Q: What does r²SCAN give for Mg3HfTi2Ag6 [Cmmm] (-1% uniaxial strain along [100])?
A: The lattice parameter a is 4.304 angstrom, the cell parameter along the b axis is 13.01 angstrom, the lattice parameter c is 7.694 angstrom, the volumetric mass density is 7.668 g/cm³, the mean nearest-neighbour distance is 2.867 angstrom and the minimum distance from Mg to its nearest neighbors is 2.858 angstrom.

Task: estimate the HSE03 result for orthorhombic PVO₄ [Cmcm, No. 63] (parallel spin alignment).
Answer: largest local spin magnetic moment μ_spin 1.883 μB
As measured, PVO4 (Cmcm) has an ordered moment of 0.8 μB (for V, 2 K, neutron powder diffraction).

Task: estimate the HSE result for KAg₂TlSe₂ [P3̄m1, No. 164].
Answer: average electron effective mass 0.11 m0

Q: What does MACE-MPA-0 (machine-learned potential) give for CrSn [P2₁2₁2₁, No. 19] (remark: doubtful)?
A: The heat of formation is 0.34 eV atom⁻¹.

Task: estimate the evGW0@r2SCAN result for orthorhombic Bi2Se3 [Pnma] (+0.75% biaxial strain in the (001) plane).
Answer: theoretical minimum direct band gap 1.429 eV
As measured, unstrained Bi2Se3 (tetradymite type, R-3m) has a band gap of 0.28 eV.

Task: estimate the LDA result for Sc₂SbSe [R3̄m, No. 166] ((112̄0) in-plane biaxial strain of -3.6%, no out-of-plane cell relaxation).
Answer: electronic DOS in a window of about ±0.2 eV centered on the Fermi energy 0.472 states/eV per atom and Fermi-surface average of vF 5.006 10⁵ m/s

Task: estimate the HSE result for Fe₂Pt [P3̄m1, No. 164] (pressure: 5 GPa).
Answer: magnetic moment 2.33 Bohr magnetons per atom

Task: estimate the r²SCAN result for La₂CoPtC [P4/mmm, No. 123] (in the La₂CoAuC lattice).
Answer: K0 95 GPa